First-principles data

compound & symmetry & system & method & remark & average volume per atom [Å3/atom] & experiment \\
\hline
AgCu$_4$Zr & F$\bar{4}$3m & - & HSE06 & - & 14.2 & - \\
ordered Si$_{0.5}$Sn$_{0.5}$ & Imm2 & pressurized to 2 GPa & PBEsol & - & 27.4 & - \\
BGa$_3$P$_4$ & Amm2 & - & GFN1-xTB (tight binding) & - & 19.9 & - \\
cubic perovskite CsHgF3 & Pm-3m & -3.6% biaxial strain in the (111) plane & r2SCAN & - & 18.9 & unstrained CsHgF3 (Pm-3m): volume 19.09 Å³/atom (diffraction) \\
gallium antimonide & - & - & BLYP & - & 32.5 & - \\
AgIn$_2$Zn & Pm & - & PBEsol & - & 20.3 & - \\
C$_5$Si$_2$Ta$_2$Ti & P3m1 & (11$\bar{2}$0) plane strained biaxially by -4.5% & r2SCAN & - & 11.8 & - \\
Ge$_3$NiPd$_2$Ti$_3$ & Amm2 & - & r2SCAN & - & 14.9 & - \\
Cd$_3$MgS$_3$Se & P3m1 & pressurized to 3 GPa & PET-MAD-S 1.6 (machine-learned potential) & - & 24.3 & - \\
B$_3$N$_4$Sc & P$\bar{4}$m2 & - & PET-OMat-S (machine-learned potential) & - & 7.6 & - \\
AgBr$_3$INa$_3$ & Cm & - & PET-OMat-S (machine-learned potential) & - & 36.9 & - \\
AcLaS$_4$Tl$_2$ & P2/m & - & PBEsol & - & 29.0 & - \\
N$_3$YZr$_2$ & I4/mmm & (001) plane strained biaxially by -0.5% & AM05 & - & 12.4 & - \\
BiMgNaO$_4$ & I$\bar{4}$ & pressurized to 20 GPa & SCAN+rVV10 & - & 11.1 & - \\
Cu$_2$InTa & Fm$\bar{3}$m & (110) plane strained biaxially by +2% & PET-OMat-S (machine-learned potential) & - & 16.0 & - \\
P$_2$Rh$_3$ & P$\bar{4}$m2 & - & HSEsol & - & 13.3 & - \\
AsCa$_2$ClMg$_2$S$_2$ & Imm2 & - & HSE03 & - & 21.9 & - \\
AsScSe$_3$ & P2$_1$/m & - & LDA & - & 23.1 & - \\
Bi$_2$O$_4$Sr & C2/m & - & MACE-MPA-0+D3(BJ) (machine-learned potential) & - & 18.3 & - \\
perovskite O$_3$RuY & - & (010) plane strained biaxially by +2.4% & HSE06 & - & 11.7 & - \\
NbPt$_2$ & Immm & (001) plane strained biaxially by +1.6% & SOGGA11 & - & 16.0 & unstrained NbPt2 (Immm): volume 15.60 Å³/atom (diffraction) \\
copper(I) dicyanamide & Cmcm & (001) plane strained biaxially by -1% & vdW-DF3-opt1 & doubtful: it relaxed to a cell whose proportions differ from the given one's by over 8% & 12.5 & - \\
BiSb3S2Te4 & R3m & - & LDA & - & 28.3 & - \\
chalcopyrite AgInSe2 & I-42d & - & AM05 & - & 27.6 & volume 27.00 Å³/atom (diffraction) \\
ScTa$_2$ & Fd$\bar{3}$m & - & rMS-RPBEl & - & 20.4 & - \\
Ti3NbC2N2 & Pmm2 & - & PET-OMat-S (machine-learned potential) & - & 10.6 & - \\
HgSe$_2$Te$_2$Zn$_3$ & R3m & -1% axial strain in the [1$\bar{1}$00] direction & CAM-B3LYP+SOC & - & 27.5 & - \\
GeHf$_2$ & I4/mcm & - & r2SCAN+rVV10+SOC & - & 19.0 & - \\
Co$_2$RuSi$_2$ & I4/mmm & (001) plane strained biaxially by +1% & PBEsol & - & 12.1 & - \\
Al$_3$Cu$_2$Ta & P4mm & - & PBEsol & - & 14.4 & - \\
zincblende magnesium selenide & - & (001) plane strained biaxially by +1.5% & LDA & - & 25.6 & - \\
CaB2HfO6 & R-3c & - & PBEsol & - & 11.3 & - \\